Computed values

formula; symmetry; case; functional; remark; result; expt.
CoAsTe; Pmn2_1; -; r²SCAN+rVV10; -; volume 18.2 Å³ per atom; -
In2Ta3Cl9; C2/m; -; HSE06; -; computed least direct gap 1.82 eV; -
LaPd2Ge2; I4/mmm; -; the RPA on formation and cohesion (on PBEsol's orbitals); -; formation energy by the RPA -0.88 eV per atom; -
CsTlSn2Te6; P1; -; HSEsol; -; magnetic moment 0.00 μB per atom; -
lanthanum aluminum germanide (LaAlGe); I4_1md; -; PBE; -; "density 5.58 g/cm³; energy above competing phases -63 meV/atom; cohesive energy 4.51 eV/atom; states at Fermi level 0.16 per eV per atom"; -
Mn6PtAu2; Fmmm; -; r2SCAN; -; volume 15.4 Å³ per atom; -
CsTh2Se6; Immm; -; r²SCAN+rVV10; -; volume 30.6 Å³ per atom; -
NaCuTi2O6; Cmmm; -; r2SCAN; -; "density 4.32 g/cm³; cohesive energy 5.55 eV/atom; states at Fermi level 0.011 per eV per atom"; -
Cr3P; I-4; NSP calculation; PBE; -; volume 11.6 Å³ per atom; -
GdAu2In; Fm-3m; -; r2SCAN; the magnetic order is undecided; "largest atomic moment 7.08 μB; magnetisation 0.00 T; size of the spin polarisation at Fermi level 0.0 %; lead of parallel spins over the best other order -2 meV per magnetic atom"; -
Sr3(BO3)As; P6_3/mmc; -; PBE; -; formation energy -2.36 eV per atom; -
KAg2BS3; Pmmn; gap: HSE06, wavelength: 589, thickness: 500; r²SCAN+rVV10 with independent particles and HSE06's gap, where absorption reaches 1 per μm; -; photon energy at which absorption reaches 1 per μm 2.48 eV; -
BaFe4O7; P-31c; -; r²SCAN linear response; -; "magnon bandwidth by linear response 177 meV; Curie-Weiss temperature by linear response -1257 K; magnon speed by linear response 41.3 km/s"; -
Rb2LiAlF6; P4/mmm; -; r²SCAN0; -; formation energy -3.43 eV per atom; -
magnesium metavanadate (MgV2O6); I4/mmm; NSP calculation; r²SCAN+U; -; volume 27.6 Å³ per atom; MgV2O6 (C2/m): volume = 11.28 Å³/atom (diffraction)
Sr2FeRuO6; P-1; -; r2SCAN; -; volume 12.3 Å³ per atom; -